Simulation summary

With DFT-HSE06, we obtain for Fe3In2Si4 (Cmcm) a calculated band gap of 0.00 eV.

With SevenNet-0 (machine-learned potential), we obtain for P3-type NaVS2 (uniaxially strained by -1% along [11-20]) (remark: not the ground state) a volume of 18.3 Å³/atom. As measured, unstrained NaVS2 (R3m) has a volume of 16.98 Å³/atom (diffraction).

With HISS+SOC, we obtain for C2 Sc2 Ta1 (C2/c) a density of states N(E) averaged over approximately EF ± 0.2 eV of 0.247 states/eV per atom.

Calculations on Cd1 S3 Zn2 (P3m1) with DFT-r2SCAN yield a volume of 21.4 Å³/atom.

With DFT (LDA), we obtain for Mo5Ru3Ni2 (Cm) (at 2.5 GPa) a density of states N(E) averaged over approximately EF ± 0.2 eV of 0.952 states/eV per atom.

With vdW-DF-C09, we obtain for Ge1 O4 Sn1 (Cmmm) (-2.4% (100) biaxial strain) an electron effective mass of 0.21 m0.

Calculations on Ag9 Zn2 (C2/m) with DFT-PBEsol yield a density of states N(E) averaged over approximately EF ± 0.4 eV of 0.268 states/eV per atom.

With MACE-MPA-0 (machine-learned potential), we obtain for Au2 Co1 In1 Sn1 (P3m1) a volume of 19.9 Å³/atom.

Calculations on C6 Si3 Sn1 Ta2 (P1) with DFT-HSE06 yield a formation enthalpy of 0.61 eV per atom.

Calculations on Pb2 Se1 Sn2 Te3 (I4/mmm) with PET-OMAD-S (machine-learned potential) yield a K0 of 41 GPa.

With rVV10, we obtain for Mo2 S5 Ta2 Te3 (P3m1) an elastic constant C44 of 10.30 GPa, a maximum local spin moment of 0.218 μB and a Poisson's ratio from the Hill-averaged bulk and shear moduli of 0.274.

Calculations on Ag2 Hg6 Sr1 (Immm) with DFT-HSE06 yield a density of states N(E) averaged over approximately EF ± 0.2 eV of 0.326 states/eV per atom.

With PBE0@PBE, we obtain for O2 Si1 (Fd-3m) (uniaxially strained by +3% along [111]) a calculated band gap of 7.79 eV. In the lab, unstrained O2 Si1 (amorphous, fused silica) shows a band gap of 9.0 eV (298 K).

Calculations on powellite (CaMoO4) (pressure: 2 GPa) with PET-OMat-S (machine-learned potential) yield a volume of 13.1 Å³/atom. In the lab, CaMoO4 (I41/a) at ambient pressure shows a volume of 12.99 Å³/atom (298 K, diffraction).

With SG4, we obtain for As2 In5 Sb3 (C2) a formation enthalpy of -0.06 eV per atom.

Calculations on Ag1 B1 C4 N3 P1 (R3m) (uniaxially strained by -1.2% along [11-20]) with DFT-r2SCAN (remark: doubtful) yield a reciprocal of the direction-averaged inverse hole effective mass of 2.166 m0.

With PET-MAD-S 1.6 (machine-learned potential), we obtain for BaSr3O8 (Pmm2) (remark: doubtful: it relaxed to a cell whose proportions differ from the given one's by over 8%) a volume of 18.0 Å³/atom.

With DFT-HSE06, we obtain for Pt1 W3 (Pm-3n) (at the lattice parameters of Nb3Pt) a density of states N(E) averaged over approximately EF ± 0.2 eV of 0.698 states/eV per atom.

Calculations on CrAl (Pm-3m) with DFT-HSE06 yield a maximum local spin moment of 3.616 μB.

With DFT-HSE06, we obtain for Ga2 S1 Se2 (Cc) (remark: doubtful: it includes the strain energy of another functional's geometry) a formation enthalpy of -0.72 eV per atom.

With vdW-DF2, we obtain for Cr1 Cu1 S3 Sr1 (P21/m) (uudd state) a total magnetic moment per atom of 0.00 Bohr magnetons per atom.

With DFT-HSE06, we obtain for Ag3 Al1 Ga2 S6 (P31m) (ordering with P31m symmetry, 33% of pairs unlike) a formation enthalpy of -0.58 eV per atom.

With SevenNet-l3i5 (machine-learned potential), we obtain for Co1 Ni3 (I4/mmm) a G_VRH of 102.7 GPa, a modulus of elasticity (Hill average) of 269.1 GPa, an elastic constant C11 of 314.5 GPa, an elastic constant C12 of 196.5 GPa, an elastic constant C13 of 193.5 GPa and an elastic constant C33 of 320.3 GPa.

With DFT-PBEsol, we obtain for Fe3 Ga1 Sn2 (P6/mmm) (remark: not the ground state) a K0 of 135 GPa.

Calculations on Fe1 Pd5 Sb1 (P4/mmm) with DFT-PBEsol yield a lattice parameter a of 3.914 Å, a lattice constant c of 7.318 Å, a theoretical density of 10.51 g cm⁻³, a mean nearest-neighbour (NN) spacing of 2.669 Å, a shortest center-to-vertex distance in the Sb coordination polyhedron of 2.656 Å and a maximum distance from Sb to its first-shell neighbors of 2.656 Å.

With MACE-MPA-0 (machine-learned potential), we obtain for As2 Sc3 Se1 (C2/c) a G_VRH of 57.36 GPa, a modulus of elasticity (Hill average) of 138.2 GPa, a highest zone-center phonon frequency of the computed cell of 234.8 1/cm, a configurational energy (Immm ordering taken as zero) of -0.751 meV per atom, a Poisson's ratio from the Hill-averaged bulk and shear moduli of 0.204 and a longitudinal wave speed cL in a polycrystal of 5.616 km/s.

Calculations on Al1 Ga4 In2 Sb7 (R3m) (+4.5% equibiaxial strain in (11-20), other strain components zero) with DFT-r2SCAN yield a mean nearest-neighbour (NN) spacing of 2.764 Å, a shortest center-to-vertex distance in the In coordination polyhedron of 2.834 Å and a maximum distance from In to its first-shell neighbors of 2.949 Å.

Calculations on Cd1 Hg1 Mg4 Se6 (P1) with DFT-PBEsol yield a formation enthalpy of -0.93 eV per atom.

Calculations on Ce2 Hf1 O6 (P-3m1) (uniaxially strained by -3% along [0001]) with DFT-r2SCAN yield a volume of 12.3 Å³/atom.

With PET-MAD-S 1.6 (machine-learned potential), we obtain for Ag2 Cu1 Fr1 S2 (C2/m) (remark: doubtful: it relaxed to a cell whose proportions differ from the given one's by over 8%) a volume of 31.1 Å³/atom.

Calculations on Fe1 K1 O6 Ta2 (Fm-3m) with MACE-MPA-0 (machine-learned potential) (remark: not the ground state) yield a longitudinal wave speed cL in a polycrystal of 6.619 km/s, an aggregate shear-wave velocity VS of 3.613 km/s and a Debye temperature ΘD from the average sound velocity of 510.6 K.

With MACE-MPA-0 (machine-learned potential), we obtain for Pb4 Se3 Te1 (P2/c) a volume of 31.6 Å³/atom.